First-principles data

Compound; System; Theory; Volume [Å³ per atom]; experimental value
infinite-layer FeSrO2; AFM, alternating (100) planes; GGA-PBE; 13.7; FeSrO2 (P4/mmm): volume 13.84 Å³/atom (diffraction)